CeCo2Si2 (I4/mmm): calculated and measured properties

Lattice constant a: calculated: GGA-PBEsol 3.881 Å | experiment: 3.96 Å (diffraction)
Band gap: calculated: GGA-PBE 0.00 eV; r2SCAN+rVV10 0.00 eV; DFT-LDA 0.00 eV; GGA-PBEsol 0.00 eV; r²SCAN 0.00 eV; MS2 0.00 eV | experiment: 0 eV (a metal, no gap)
Lattice constant c: calculated: GGA-PBEsol 9.727 Å | experiment: 9.78 Å (diffraction)
Volume: calculated: SevenNet-0 (machine-learned potential) 15.21 Å³/atom; r2SCAN+rVV10 14.81 Å³/atom; PET-OMat-S (machine-learned potential) 15.18 Å³/atom; r²SCAN 15.25 Å³/atom; GGA-PBEsol 14.65 Å³/atom; GGA-PBE 15.17 Å³/atom | experiment: 15.34 Å³/atom (diffraction)